DFT results

PBE+D3(BJ) predicts that Br at the Se position (Br$_{Se}$) in W$_2$Mo$_2$S$_7$Se (No. 156) (1 in every 4 substituted) (remark: doubtful) has a net spin magnetisation per cell of 0.245 Bohr magnetons and a maximum local spin moment of 0.046 Bohr magnetons.
DFT (PBE) gives the (100) surface of TiSnO4 (Cmmm) (10.0 Å film) a surface energy γ of 1.0 J/m2.
DFT (PBEsol) predicts that the (010) surface of InAl$_2$P$_3$ (indium aluminum phosphide) (No. 44) (17.8 Å thick layer) has an electron affinity of 4.6 eV.
DFT (r2SCAN) gives the (11$\bar{2}$0) surface of MgScAlO$_4$ (magnesium scandium aluminum oxide) (No. 160) (8.2 Å thick layer) an electron affinity of 1.6 eV.
PBE+D3 gives a (11$\bar{2}$0)-oriented NaGeN surface (No. 186) (6.2 Å thick layer) an ionization potential of 3.0 eV.
DFT (LDA) gives CoNi$_3$Ge$_2$Si$_2$ (No. 6) (remark: doubtful: it includes the strain energy of another functional's geometry) a formation enthalpy of -0.5 eV/atom.
DFT (PBEsol) gives TiRuO$_4$ (titanium ruthenium oxide) (No. 65) a density of states N(E) averaged over approximately E$_F$ ± 0.2 eV of 0.561 states/eV per atom, an electron spin polarization in an energy window around E$_F$ of -36.36 % and a maximum local spin moment of 0.612 Bohr magnetons.
PET-OMat-S (machine-learned potential) gives Pb at the In position (Pb$_{In}$) in Al$_3$InN$_4$ (aluminum indium nitride) (No. 221) (1 in every 4 substituted) an energy of substitution of 3.3 eV.
PBEsol+D3 gives a two-dimensional (2D) nanosheet of BiSbSe$_3$ (No. 160) (1L nanosheet) a calculated bandgap of 0.8 eV.
DFT (PBEsol) gives the (11-20) surface of SrGeTeS6 (P312) (9.5 Å film) (remark: doubtful: the cells may differ in a second way, such as a distortion that only some of them made, so their differences needn't come from the stated change) a vacuum work function of 5.5 eV.
DFT (LDA) predicts that the (100) surface of GaAl4As5 (Imm2) (8.0 Å film) has an ionization potential of 5.5 eV.
B3LYP gives Si at the Ga position (Si$_{Ga}$) (next to 4 As) in Ga$_2$AlPAs$_2$ (No. 156) (doped with 25% silicon) (remark: doubtful) a net spin magnetisation per cell of 0.375 Bohr magnetons and a maximum local spin moment of 0.087 Bohr magnetons.
DFT (PBE) gives Ni$_3$IrGe$_2$Si$_2$ (No. 107) a V/N of 13 Å³ per atom.
DFT (PBE) gives GeSi$_2$C$_2$Sn (No. 156) a unit cell dimension a of 3.524 Å and a c of 8.808 Å.
DFT (LDA) gives the (001) surface of Pd$_4$Se (palladium selenide) (No. 114) (8.5 Å thick layer) (remark: doubtful: it includes the strain energy of another functional's geometry) a surface energy γ of 1.6 J/m2.
DFT (LDA) gives the neutral Ti vacancy (V$_{Ti}$) in TiMoN$_2$ (titanium molybdenum nitride) (No. 164) (36 atoms per supercell, pure elements as reference) a formation energy of 4.9 eV.
DFT (PBEsol) gives InAlPSb (No. 25) a calculated maximum gap around the Fermi energy of 0.260 eV and a calculated occupied-unoccupied gap of 0.260 eV.
DFT (PBE) predicts that the neutral Si vacancy (V$_{Si}$) (next to 1 Mo, 2 Nb, 9 Si and 2 Ti) in TiNb$_2$MoSi$_8$ (titanium niobium molybdenum silicide) (No. 21) (24-atom simulation cell) has a density of states N(E) averaged over approximately E$_F$ ± 0.4 eV of 0.385 states/eV per atom.
DFT (PBE) predicts that vanadium at the Ti position (site 1 of 2) in Ti$_2$Si$_3$C$_5$ (No. 156) (1 in every 6 substituted) has a calculated maximum gap around the Fermi energy of 1.117 eV and a calculated occupied-unoccupied gap of 0.000 eV.
DFT (PBEsol) predicts that the (010) surface of ottemannite Sn2S3 (Pnma) (5.7 Å film) has a surface energy γ of 0.5 J/m2.
DFT (r2SCAN) gives In at the Si position (In$_{Si}$) (site 2 of 3) in GeSi$_5$C$_5$Sn (No. 146) (1 in every 10 substituted) a calculated maximum gap around the Fermi energy of 1.321 eV and a calculated occupied-unoccupied gap of 0.000 eV.
DFT (PBEsol) predicts that W at the Ti position (W$_{Ti}$) in TiNbCN (No. 156) (1 in every 9 substituted) has a density of states N(E) averaged over approximately E$_F$ ± 0.4 eV of 0.340 states/eV per atom.
MACE-MPA-0 (machine-learned potential) gives the (001) surface of CoB (cobalt boride) (No. 62) (5.8 Å thick layer) a surface energy γ of 2.5 J/m2.
DFT (PBEsol) gives the (010) surface of MgSc2GeO6 (P21/c) (5.3 Å film) a surface energy γ of 1.4 J/m2.
DFT (PBEsol) gives a (111)-cut slab of LaH$_2$ (lanthanum hydride) (with a thickness of about 10 Å) a density of states N(E) averaged over approximately E$_F$ ± 0.2 eV of 0.220 states/eV per atom.
DFT (LDA) gives the (11$\bar{2}$0) surface of TiMoC (titanium molybdenum carbide) (No. 156) (4.5 Å thick layer) a density of states N(E) averaged over approximately E$_F$ ± 0.2 eV of 0.870 states/eV per atom.
MACE-MPA-0 (machine-learned potential) gives InAlBAs3 (P3m1) a V/N of 22 Å³ per atom.
PW91 gives Li$_2$AgP (lithium silver phosphide) (No. 194) a V/N of 16 Å³ per atom.
DFT (PBE) gives Fe (I4/mmm) (under +3% of biaxial strain in the (001) plane) a unit cell dimension a of 2.914 Å and a c of 2.749 Å.
DFT (PBE) gives SrGa$_2$In$_2$ intermetallic (No. 44) a V/N of 26 Å³ per atom.
DFT (LDA) predicts that Si at the Ga position (Si$_{Ga}$) in In$_3$GaO$_6$ (indium gallium oxide) (No. 146) (1 in every 4 substituted) has a unit cell dimension a of 5.340 Å, a c of 14.04 Å, a mean dopant-site bond length (CN = 6) of 1.837 Å and a change in cell volume per atom of -0.508 %.
WC predicts that the (111) surface of Au (Im-3m) (13.1 Å film) has a calculated bandgap of 0.0 eV. Experimentally, bulk Au (Fm-3m) has a band gap of 0 eV (a metal, no gap).